Calculated properties

formula; space group; system; method; remark; result; observed
monoclinic Ga₂O₃; -; (0 0 1) surface, film 22.3 angstroms in thickness; LDA; -; "average nearest-neighbour interatomic distance 1.836 Å; film thickness (nucleus to nucleus) 21.42 Å; separation of the closest pair of atoms 1.774 Å"; -
As₂SSe₂; Cm; atomically thin sheet, number of layers: 2; PBE+D3(BJ); doubtful; ionization potential (IP) 5.11 eV; -
SnGeSeTe; Pmn21; Sb substituting for Te, 25% Sb; LDA; -; calculated E_gap (HOMO-LUMO) 0.000 eV; -
clausthalite (PbSe); -; (0 0 1) surface, film 18.5 angstroms in thickness; SCAN; -; ionization potential (IP) 4.63 eV; -
SrCd; Pm-3m; (1 1 0) surface, film 11.2 angstroms in thickness; r²SCAN; -; work function Φ 2.84 eV; -
ordered Hf₀.₅Ti₀.₅N; P2/m; vanadium replacing Ti (site 2 of 2), substitution level 1/6; MACE-MPA-0 (machine-learned potential); -; ΔE_sub 1.43 eV; -
In3GaP4; Amm2; neutral P-on-Ga antisite, 32-atom cell, from the pure elements; PET-OMAD-S (machine-learned potential); -; defect formation enthalpy ΔH_f 2.18 eV; -
CdP₂; Pna2₁; point defect V_Cd×, cadmium-rich, 24 atoms/cell; PET-OMat-S (machine-learned potential); -; defect formation enthalpy ΔH_f 1.63 eV; -
Ge₆Si; C2/m; point defect Ga_Si, 25% Ga substitution; PBE; -; "lattice parameter a 17.67 Å; cell length b 4.053 Å; length of lattice vector c 9.882 Å; ⟨d⟩ from the doped site to its 4 NNs 2.465 Å; relative change in volume per atom 0.572 %"; -
YAlO₃; Imma; point defect La_Y, substitution level 1/8; LDA; doubtful: it includes the strain energy of another functional's geometry; ΔE_sub 0.29 eV; -
C16 Zr2Ni; I4/mcm; (101) surface, 8.0 Å film; r²SCAN; -; electronic DOS in a window of about ±0.2 eV centered on the Fermi energy 1.147 states/eV per atom; -
LiAl; R-3m; Mg substituting for Li, under +2% of biaxial strain in the (111) plane, 25% Mg; PBEsol; -; "lattice parameter a 4.558 Å; length of lattice vector c 11.19 Å; ⟨d⟩ from the doped site to its 8 NNs 2.829 Å; relative change in volume per atom 2.688 %"; -
VN; P6₃mc; (11-20) surface, film 7.4 angstroms in thickness; PBE; -; work function Φ 3.97 eV; VN (Fm-3m): work function 3.56 eV
ordered Sn₀.₂Si₀.₈C; I-4m2; point defect Si_C× (site 1 of 3), 50-atom simulation cell; PBE+D3; -; "calculated widest DOS gap near the Fermi level E_F 1.084 eV; calculated E_gap (HOMO-LUMO) 1.084 eV"; -
ZrCuSiAs; P4/nmm; (1 0 0) surface, film 5.5 angstroms in thickness; PBEsol; -; calculated bandgap energy 0.00 eV; -
Cu2ZnSnSe4; I-42m; Ni substituting for Cu, 1 in 8; PBE; -; "lattice parameter a 5.747 Å; length of lattice vector c 11.56 Å; ⟨d⟩ from the doped site to its 4 NNs 2.352 Å; relative change in volume per atom -0.461 %"; -
spinel Lu₂MgS₄; -; -; PBE+D3(BJ); -; atomic volume 23.1 Å^3/atom; volume 23.44 Å³/atom (diffraction)
demicheleite-(I) (BiSI); Pnma; point defect Cl_S, substitution level 1/8; PBE+D3; doubtful: it includes the strain energy of another functional's geometry; ΔE_sub 0.27 eV; -
In3GaTe2Se2; P3m1; Pb substituting for In (next to 1 In and 3 Se), 1 in 12; PET-MAD-S 1.6+D3(BJ) (machine-learned potential); -; ΔE_sub 1.15 eV; -
V₂CO₂; I-4m2; atomically thin sheet, layer count 1; LDA; doubtful: it includes the strain energy of another functional's geometry; formation energy from the elements -1.36 eV/atom; -
Co₂ZrSi₂; I4/mmm; (1 0 0) surface, film 5.6 angstroms in thickness; optB86b-vdW; -; work function Φ 4.64 eV; -
Ta₂C; Fd-3m; (0 0 1) surface, film 8.8 angstroms in thickness; r²SCAN; -; work function Φ 4.05 eV; -
Mg₂Zn₂STe₃; Pmm2; -; PBEsol; -; atomic volume 27.9 Å^3/atom; -
BiSbI₆; R-3; -; PBE+D3(BJ); -; energy of mixing ΔE_mix (reference states: BiI₃ and SbI₃, both in space group R-3) 0.423 meV per atom; -
EuGe2-type BaSi₂; -; (11-20) surface, film 6.1 angstroms in thickness; LDA; -; electronic DOS in a window of about ±0.2 eV centered on the Fermi energy 0.502 states/eV per atom; -
HfZrO4; Pc; (010) surface, 5.0 Å film; LDA; -; ionization potential (IP) 7.39 eV; -
Cu₂GaScO₄; P-3m1; point defect Zn_Ga, substitution level 1/4; PBEsol; -; "lattice parameter a 3.107 Å; length of lattice vector c 11.36 Å; ⟨d⟩ from the doped site to its 6 NNs 2.117 Å; relative change in volume per atom 0.747 %"; -
ordered Sc₀.₆In₀.₄N; I4/mmm; -; PET-MAD-S 1.6 (machine-learned potential); -; atomic volume 11.9 Å^3/atom; -
PtCdPb; -; (110) film, about 9 Å thick; revPBE; -; electronic DOS in a window of about ±0.2 eV centered on the Fermi energy 0.463 states/eV per atom; -
TiWTe₈; P422; (1 1 0) surface, film 9.1 angstroms in thickness; PBEsol; -; "average nearest-neighbour interatomic distance 2.784 Å; film thickness (nucleus to nucleus) 8.304 Å; separation of the closest pair of atoms 2.751 Å"; -
Ni₃Zn₂Ga; P4/mmm; -; MACE-MPA-0 (machine-learned potential); without LO-TO splitting; highest optical phonon frequency at Γ 220 cm⁻¹; -
B3 AlP; -; -; HSE06; -; calculated bandgap energy 2.36 eV; band gap 2.52 eV